First-principles data

compound & symmetry & case & theory & remark & result & experiment \\
\hline
CaF2-type CoSi$_{2}$ & - & -3% [110] uniaxial strain & PBE & - & mean density of states in a window of roughly ±0.2 eV centred on E$_{F}$ 0.333 states/eV per atom; mean Fermi velocity ⟨v$_{F}$⟩ 7.464 10⁵ m/s & - \\
perovskite KMgF3 & Pm-3m & +3% uniaxial strain along [110] & PET-OMat-S (machine-learned potential) & - & E$_{strain}$ 3.761 meV/atom; tension-positive uniaxial stress 2.990 GPa & - \\
CoIrSi$_{2}$ & Pmn2$_{1}$ & - & MACE-MPA-0 (machine-learned potential) & doubtful: it relaxed to a cell whose proportions differ from the given one's by over 8% & minimum optical phonon frequency ω$_{min}$ at the Γ point (imaginary modes negative) 92.92 cm-1 & - \\
O$_{5}$TaV & P2/m & +1% biaxial strain parallel to (001) & HSEsol & - & calculated band-gap energy 1.97 eV & - \\
N$_{6}$Ta$_{5}$ & P6$_{3}$/mcm & -0.5% [11$\bar{2}$0] uniaxial strain & PBE & - & a-axis lattice constant 5.217 angstrom; lattice parameter c 10.46 angstrom; mass per unit volume 13.36 g cm⁻³; average nearest-neighbour interatomic distance 2.152 angstrom; distance from nitrogen to the closest atom in its first coordination shell 2.138 angstrom; maximum first-shell bond length around nitrogen 2.206 angstrom & unstrained N6Ta5 (P63/mcm): a = 5.176, c = 10.353 Å (diffraction) \\
GeSSe & - & sheet & PBE & without LO-TO splitting & ω$_{max}$(Γ) 364 cm-1 & - \\
BiSe$_{4}$Ta & Cm & - & PBE & - & mass per unit volume 6.699 g cm⁻³; average nearest-neighbour interatomic distance 2.636 angstrom; a-axis lattice constant 14.04 angstrom; b-axis lattice constant 3.657 angstrom; lattice parameter c 6.881 angstrom; lattice parameter β (conventional cell) 97.98 deg & - \\
GeLiNO & Pca2$_{1}$ & keeping the LiSiNO lattice & PBEsol & - & average nearest-neighbour interatomic distance 1.775 angstrom; average distance from the Ge site to its 4 nearest neighbors 1.809 angstrom & - \\
Pb3Ti2SnO9 & Pm & - & PBE & - & atomic volume 14.6 Å3/atom & - \\
zinc-blende GaP & - & - & WC & - & calculated band-gap energy 1.45 eV & band gap 2.24 eV (p-type) \\
PbS$_{4}$Si & P$\bar{4}$m2 & - & PBE+D3(BJ) & - & arithmetic mean of the Voigt and Reuss shear moduli 15.43 GPa; isotropic Young's modulus in the Voigt–Reuss–Hill (VRH) scheme 39.58 GPa; C$_{11}$ 118.1 GPa; C$_{12}$ 0.87 GPa; C$_{13}$ 15.42 GPa & - \\
N$_{3}$Sc$_{2}$Y & P$\bar{3}$m1 & - & PET-OMAD-S+D3(BJ) (machine-learned potential) & - & minimum optical phonon frequency ω$_{min}$ at the Γ point (imaginary modes negative) 159.7 cm-1 & - \\
NbO$_{4}$V & Pmma & - & PBE & - & maximum first-shell bond length around vanadium 2.036 angstrom & - \\
ordered TiTa$_{0.5}$Nb$_{0.5}$Si$_{4}$ & Cm & - & PBE & doubtful: it includes the strain energy of another functional's geometry & formation energy -0.44 eV/atom & - \\
O$_{2}$Ti-II & Pbcn & +0.8% [001] uniaxial strain & PBE & without LO-TO splitting & ω$_{max}$(Γ) 782 cm-1 & unstrained O2Ti (rutile, P42/mnm): highest zone-centre phonon 826 cm⁻¹ (Raman) \\
wurtzite GaN & - & - & optB88-vdW & - & Debye temperature Θ$_{D}$ from the average sound velocity 603.2 K & Debye temperature 600 K (wurtzite) \\
CsGaF4 & I-4m2 & - & HSE06@PBE & - & calculated lowest direct bandgap 8.143 eV & - \\
ordered SnS$_{0.75}$Se$_{0.25}$ & R$\bar{3}$m & under an applied pressure of 1.5 GPa & PBE & - & atomic volume 25.0 Å3/atom & - \\
HfZr2O6 & I4/mmm & - & PBEsol & - & arithmetic mean of the Voigt and Reuss shear moduli 114.5 GPa; isotropic Young's modulus in the Voigt–Reuss–Hill (VRH) scheme 299.5 GPa; C$_{11}$ 405.7 GPa; C$_{12}$ 266.8 GPa; C$_{13}$ 108.4 GPa & - \\
CN$_{7}$Ti$_{8}$ & Cmmm & +2% biaxial strain parallel to (001) & r²SCAN & - & mean density of states in a window of roughly ±0.4 eV centred on E$_{F}$ 0.404 states/eV per atom; E$_{strain}$ 14.70 meV/atom; mean biaxial stress (tension positive) 12.00 GPa & - \\
elpasolite AlF$_{6}$K$_{2}$Na & - & - & r²SCAN & - & atomic volume 13.2 Å3/atom & volume 13.36 Å³/atom (diffraction) \\
Co$_{2}$Fe$_{3}$Ni & P$\bar{3}$m1 & - & PBEsol & - & atomic volume 11.1 Å3/atom & - \\
ordered AgI$_{0.5}$Br$_{0.5}$ & P4/mmm & - & RPBE & doubtful: it includes the strain energy of another functional's geometry & formation energy -0.03 eV/atom & - \\
Au$_{2}$S$_{4}$W & P$\bar{4}$2m & -1.5% [110] uniaxial strain & PBE+D3(BJ) & - & atomic volume 23.9 Å3/atom & - \\